cubic Lu3Cu3Sb4 [I-43d] was studied in hybrid DFT (HSE06), where its theoretical least direct gap equals 0.82 eV.
orthorhombic Y2FeN3 [Immm] was studied in DFT (r2SCAN), where its formation energy equals -1.39 eV/atom.
triclinic LaSb(BO3)2 [P-1] was studied in DFT (PBE), where its volume equals 13.7 Å³/atom.
Eu2AlSiO6 [P4/mmm] was studied in hybrid DFT (HSE06), where its net magnetic moment equals 1.30 μB/atom.
Within DFT (r2SCAN), hexagonal LiMoB4 [P6/mmm] is found to have a shear modulus of 131 GPa.
rhombohedral Rh6Al7 [R-3m] was studied in DFT (r2SCAN), where its theoretical band gap equals 0.00 eV.
hexagonal EuGa2 [P6/mmm] was studied in DFT (PBE), where its volume equals 24.0 Å³/atom. Experiment gives it a volume of 24.63 Å³/atom (diffraction).
Within r2SCAN+D4, tetragonal arsenic trioxide (As2O3) [P41212] is found to have a net magnetic moment of 0.00 μB/atom.
orthorhombic NiGeSe [Pca21] was studied in DFT (PBE), where its volume equals 16.6 Å³/atom.
tetragonal Eu2CoO4 [I4/mmm] was studied in r2SCAN+rVV10, where its density equals 8.48 g/cm³, its energy above competing phases equals 10 meV/atom, its cohesive energy equals 5.71 eV/atom and its states at Fermi level equals 1.21 per eV per atom.
Within HSEsol, tetragonal GaAlSb2 [P-4m2] is found to have a formation energy of -0.24 eV/atom.
cubic Li2RhH6 [Fm-3m] was studied in DFT (r2SCAN), where its formation energy equals -0.12 eV/atom.
hexagonal LiPdPb [P63/mmc] was studied in DFT (r2SCAN), where its volume equals 18.8 Å³/atom.
Within DFT (PBE), Re3S2I2Br3 [I4] is found to have a theoretical least direct gap of 1.69 eV.
tetragonal RbF2 [I4/mmm] was studied in DD-r2SCANH with spin-orbit coupling, where its theoretical band gap equals 4.53 eV.
Rb2Se3 [Cmc21] was studied in DFT (r2SCAN), where its electronic permittivity by r2SCAN equals 5.08.
rhombohedral chromium(III) selenide (Cr2Se3) [R-3c] was studied in DFT (r2SCAN), where its volume equals 20.0 Å³/atom. Experiment gives Cr2Se3 (R-3) a volume of 19.49 Å³/atom (diffraction).
MnO(OH) [Pmn21] was studied in r2SCAN+rVV10, where its cohesive energy equals 4.62 eV/atom.
Within DFT (PBE), rock-salt chromium nitride [Fm-3m] (spin-unpolarized) is found to have a formation energy of -0.21 eV/atom. As measured, CrN (face centred cubic, Fm-3m) has a formation enthalpy of -125 kJ/mol.
Within DD-r2SCANH with spin-orbit coupling, Rb2CdO2 [Pbcn] is found to have a theoretical band gap of 3.96 eV.
orthorhombic aluminum oxyiodide (AlOI) [Pca21] was studied in r2SCAN+rVV10, where its density equals 4.17 g/cm³, its energy above competing phases equals 80 meV/atom and its cohesive energy equals 4.80 eV/atom.
triclinic HS2O3Cl3 [P-1] was studied in r2SCAN+D4, where its formation energy equals -0.62 eV/atom.
Within r2SCAN+rVV10, orthorhombic europium(II) chloride (EuCl2) [Pnma] is found to have a formation energy of -2.84 eV/atom. Measurements on it find a formation enthalpy of -197 kcal/mol, or -2.848 eV/atom (298 K, solution calorimetry).
Within r2SCAN+rVV10, rhombohedral NiBO3 [R-3c] is found to have a formation energy of -1.82 eV/atom.